How well do first-principles methods describe C4H12Cu2F4N2O4 (C2/c)?

Volume. Calculations give 8.88 Å³/atom with r2SCAN+rVV10. In the lab it is 9.65 Å³/atom (298 K, diffraction).